DFT results

At the r²SCAN level, As substituting for S (next to 4 Mg) in Mg3Cd3S2Se4 (P3m1) (1 in 8) shows a net spin magnetic moment per cell of 1 Bohr magnetons and a largest atomic spin magnetic moment of 0.417 Bohr magnetons.
At the DFT-LDA level, Ni3Rh (#221) (remark: doubtful: it includes the strain energy of another functional's geometry) shows an E_f of 0.06 eV atom⁻¹.
According to r²SCAN, Ga substituting for B in Ni6Sc2B (#225) (substituted fraction x = 1/4) has a substitutional energy of 1.46 eV.
At the GGA-PBEsol level, GaAl4Zn2Ba (#71) shows an atomic volume of 19.6 Å3/atom.
According to HSE, Cu2MgSiTe3S (#7) has an average bond length from S to its 4 closest atoms of 2.330 Å and an average bond length from Te to its 4 closest atoms of 2.635 Å.
At the r²SCAN level, Ca substituting for Mg in MnMg2O3 (#12) (substituted fraction x = 1/8) shows a substitutional energy of 0.25 eV.
At the r2SCAN+SOC level, Ta2Si (#62) shows an E_f of -0.59 eV atom⁻¹. In experiments on Ta2Si (I4/mcm), the formation enthalpy is -29.3 kcal/mol (298 K).
At the GGA-PBEsol level, Ge substituting for Mn in FrRbMnF5 (Pmmm) (1 in 4) shows a substitutional energy of 0.68 eV.
According to HSE, trigonal NbLiO3 has a computed largest gap near E_F of 5.126 eV and a computed electronic gap between occupied and empty levels of 5.126 eV. In the lab, it shows an optical gap of 3.91 eV (UV absorption edge at an absorption coefficient of 20 cm-1).
According to SevenNet-0 (machine-learned potential), O substituting for N (site 1 of 3) in AlGa3N3P (#6) (substituted fraction x = 1/12) has a substitutional energy of -2.05 eV.
According to WC, RuCs4O4 (#87) (remark: not the ground state; doubtful: it includes the strain energy of another functional's geometry) has an E_f of -1.40 eV atom⁻¹.
According to HSE, Ga3ScY2O9 (#173) has an atomic volume of 11.8 Å3/atom.
According to TPSS, MoTiHf6C6N2 (#44) (remark: doubtful: it includes the strain energy of another functional's geometry) has an E_f of -1.18 eV atom⁻¹.
At the HSE level, Mn2YGe2 (100) (#139) (film thickness 3.9 Å) shows a magnetization M of 1.60 μ_B/atom.
At the r2SCAN+rVV10 level, Zn substituting for Co in Mg2CrCo3S8 (R-3m) (1 in 6) (remark: not the ground state) shows a substitutional energy of 0.58 eV.
At the AM05 level, Ta substituting for W in Nb3WC4 (R-3m) (1 in 4) shows a density of states N(E) averaged over approximately E_F ± 0.4 eV of 0.374 states/eV per atom.
According to r²SCAN, In2AgNi2 (11-20) (#156) (film thickness 4.3 Å) has an average distance from each atom to its closest neighbor of 2.526 Å, a film thickness (nucleus to nucleus) of 2.894 Å and a shortest interatomic distance of 2.434 Å.
According to r2SCAN+D3(BJ)-ATM, CdMgRb2F6 (#225) has an atomic volume of 14.9 Å3/atom.
At the r²SCAN level, a neutral Al vacancy (site 2 of 2) in La5InAl4 (P4/mmm) (40-atom cell) shows an average nearest-neighbor outward relaxation at the defect site of -0.086 Å and a max. displacement of host atoms of 0.228 Å.
According to GGA-PBEsol, K substituting for Sr in Sr2Ca2Au (C2/m) (1 in 12) (remark: doubtful: the cells may differ in a second way, such as a distortion that only some of them made, so their differences needn't come from the stated change) has a substitutional energy of 0.51 eV.
At the HSE level, P substituting for As (next to 2 Al and 2 B) in AlBAs2 (P-4m2) (1 in 16) (remark: doubtful: it includes the strain energy of another functional's geometry) shows a substitutional energy of -0.30 eV.
According to GGA-PBEsol, RhBa2 (#164) (remark: doubtful) has a density of states N(E) averaged over approximately E_F ± 0.2 eV of 0.627 states/eV per atom.
At the r²SCAN level, Ga substituting for Co in CoFe7 (#47) (substituted fraction x = 1/4) shows a density of states N(E) averaged over approximately E_F ± 0.4 eV of 0.577 states/eV per atom, a near-E_F spin polarization of -36.63 %, a net spin magnetic moment per cell of 76.6 Bohr magnetons and a largest atomic spin magnetic moment of 2.676 Bohr magnetons.
According to r2SCAN+D3(BJ), PdNb2S6 (C2/m) has an average layer-to-layer distance of 5.802 Å.
According to r2SCAN+SOC, neutral antisite Al on the Ga sublattice (site 2 of 2) in AlGa3Ir4 (#123) (32-atom cell, chemical potentials of the pure elements) (remark: doubtful: it includes the strain energy of another functional's geometry) has a defect formation enthalpy ΔH_f of -1.17 eV.
According to r²SCAN, Ga3AlCu8Nb4 (#139) has a density ρ of 8.345 g/cm³, an average distance from each atom to its closest neighbor of 2.593 Å, an a of 5.653 Å, a c lattice constant of 13.90 Å, an average bond length from Al to its 12 closest atoms of 2.633 Å and an average bond length from Ga to its 12 closest atoms of 2.633 Å.
According to HSE, AuCsF6 (11-20) (#166) (film thickness 12.1 Å) has a computed minimum direct band gap of 4.588 eV.
At the r²SCAN level, RuMgO4 (#13) shows an E_f of -1.62 eV atom⁻¹.
At the r²SCAN level, a neutral Bi vacancy in BaCuBi (P-6m2) (24-atom cell) shows an average nearest-neighbor outward relaxation at the defect site of 0.116 Å and a max. displacement of host atoms of 0.116 Å.
According to r2SCAN+D3(BJ), Li substituting for Sn in SnCd3Se4 (#121) (substituted fraction x = 1/4) has a substitutional energy of -2.45 eV.
At the r²SCAN level, Na substituting for Co in γ′-Co3Ta (substituted fraction x = 1/24) shows a near-E_F spin polarization of -64.50 %, a net spin magnetic moment per cell of 12.42 Bohr magnetons and a largest atomic spin magnetic moment of 1.012 Bohr magnetons.
According to PET-MAD-S 1.6 (machine-learned potential), Ta2WAl (P4/mmm) has a c44 of 88.33 GPa, a VRH Poisson's ratio of 0.309, a longitudinal wave speed c_L in a polycrystal of 4.430 km s⁻¹, a v_t (polycrystal) of 2.330 km s⁻¹ and a Debye temperature from elastic wave velocities of 303.8 K.